HSE06+D3(BJ) gives vanadium incorporated on the Mo sublattice (next to 3 S and 3 Se) in WMo$_2$S$_3$Se$_3$ [No. 156] (1-in-8 replacement) a substitution energy of 0.04 eV. r2SCAN meta-GGA predicts that a neutral Mo vacancy (next to 6 C) in CrMo3C2N2 [P3m1] (32-atom cell) has a mean outward relaxation of the nearest neighbours around the defect of 0.006 Å and a maximum host-atom displacement of 0.078 Å. DFT (PBEsol) gives Pt$_2$ZnGe$_2$ (platinum zinc germanide) [No. 164] a ΔH$_f$ of -0.36 eV/atom. r2SCAN meta-GGA gives WTiSi$_2$ (tungsten titanium silicide) [No. 31] a volume of 14.4 Å³/atom. r2SCAN meta-GGA predicts that the (100) surface of UBN [Cmcm] (5.3 Å film) has a computed electronic band gap of 0.00 eV. r2SCAN meta-GGA gives Mg$_2$Hg$_3$SSe$_4$ [No. 8] a volume of 27.5 Å³/atom. HSE06 hybrid DFT gives intermetallic MgNi$_3$ [No. 115] a ΔH$_f$ of 0.02 eV/atom. DFT (PBEsol) predicts that the (101) intermetallic CaScAu$_4$ surface [No. 123] (13.3 Å thin film) has a work function of 4.34 eV. HSE06 hybrid DFT predicts that a neutral O interstitial in In2GaBAs4 [Pmm2] (32-atom cell) has a computed largest eigenvalue gap in the neighborhood of the Fermi level of 0.948 eV and a computed HOMO-LUMO gap of 0.948 eV. PET-OMAD-S (machine-learned potential) predicts that La$_3$BiS$_2$ (lanthanum bismuth sulfide) [No. 164] has a ΔH$_f$ of -1.68 eV/atom. TM predicts that BaSr$_3$Au$_2$O (barium strontium gold oxide) [No. 71] (remark: doubtful: it includes the strain energy of another functional's geometry) has a ΔH$_f$ of -1.03 eV/atom. r2SCAN meta-GGA predicts that the (110) intermetallic Sc$_5$PtAu$_4$ surface [No. 123] (4.7 Å thin film) (remark: doubtful) has a density of states within about 0.2 eV of the Fermi energy of 0.916 states/eV per atom. HSE06 hybrid DFT gives RbTlIn$_2$I$_3$Cl [No. 6] an average electron effective mass of 0.42 m_0. DFT (PBEsol) gives MgAg2Cu [I-4m2] (remark: without LO-TO splitting) a highest optical phonon frequency at Γ of 255 cm⁻¹. PET-OMat-S+D3(BJ) (machine-learned potential) gives Ga4NAs2Sb [I-42m] a lowest optical phonon frequency at Γ (imaginary shown as negative) of 78.11 cm⁻¹. HSE06 hybrid DFT predicts that Ge incorporated on the P sublattice in Ga$_3$AlP$_2$As$_2$ [No. 35] (1-in-8 replacement) has a computed largest eigenvalue gap in the neighborhood of the Fermi level of 1.612 eV and a computed HOMO-LUMO gap of 0.000 eV. r2SCAN meta-GGA predicts that Pb incorporated on the Ga sublattice (6-fold site) in intermetallic Y$_3$Cu$_2$Ga$_9$ [No. 12] (1-in-18 replacement) has a density of states within about 0.4 eV of the Fermi energy of 0.288 states/eV per atom. DD-r2SCANH gives a neutral vacancy on the Ba sublattice in Ba$_2$CdSe$_2$F$_2$ [No. 115] (28 atoms/cell) (remark: doubtful) a computed largest eigenvalue gap in the neighborhood of the Fermi level of 3.003 eV, a total spin moment m$_s$ of the cell of 0.000 μB and a maximum spin magnetic moment on a single atom of 0.219 μB. vdW-DF2 predicts that intermetallic Sr$_3$Mg$_2$Au$_3$Sn [No. 38] (remark: doubtful: it includes the strain energy of another functional's geometry) has a ΔH$_f$ of -0.75 eV/atom. r2SCAN meta-GGA predicts that CuNbO$_3$ (copper niobium oxide) [No. 2] has an average electron effective mass of 1.38 m_0. PBEsol+DMFT predicts that intermetallic Pt$_7$Ni$_5$ [No. 10] has a largest persistent d-electron local moment in the paramagnet of 0.392 μB and a largest equal-time local magnetic moment of any d shell of 1.071 μB. HSE12 predicts that an isolated sheet of In$_6$Ga$_2$TeSe$_7$ [No. 8] (layer count 1) has a computed electronic band gap of 2.60 eV. PBEsol0 predicts that Be substituting for In in delafossite CuInO2 [R-3m] (1 in 7) has a computed largest eigenvalue gap in the neighborhood of the Fermi level of 1.183 eV, a computed HOMO-LUMO gap of 0.000 eV, a total spin moment m$_s$ of the cell of 1 μB and a maximum spin magnetic moment on a single atom of 0.283 μB. DFT (PBEsol) gives SrScAgTe3 [P21/m] (remark: without LO-TO splitting) a highest optical phonon frequency at Γ of 228 cm⁻¹. rVV10 gives P incorporated on the S sublattice (2-fold site) in PtGeS$_2$Se [No. 12] (with 8.33% phosphorus) (remark: doubtful) a computed largest eigenvalue gap in the neighborhood of the Fermi level of 0.280 eV. DFT (PBEsol) predicts that the (100) intermetallic NiCu$_3$ surface [No. 139] (7.1 Å thin film) has a work function of 4.79 eV. MACE-MPA-0 (machine-learned potential) predicts that B2 ScZn has a volume of 18.7 Å³/atom. When it is measured, the volume is 18.80 Å³/atom (diffraction). BLYP predicts that Cs$_3$Rb$_2$CuBiSb [No. 160] has a ΔH$_f$ of -0.51 eV/atom. r2SCAN+SOC gives a neutral Pd-on-Ga antisite (site 3 of 3) in Ca2Pd3AuGa4 [P-4m2] (30-atom cell, from the pure elements) (remark: doubtful: it includes the strain energy of another functional's geometry) a defect formation energy of 0.59 eV. r2SCAN meta-GGA gives the (10$\bar{1}$0) intermetallic MnCu$_4$In surface [No. 186] (4.2 Å thin film) a surface energy σ of 1.37 J/m². DFT (PBEsol) predicts that intermetallic Y$_8$FeGa$_2$ [No. 12] has a ΔH$_f$ of -0.21 eV/atom. r2SCAN meta-GGA gives ZrTi2Nb6 [C2/m] a density of states within about 0.2 eV of the Fermi energy of 1.556 states/eV per atom.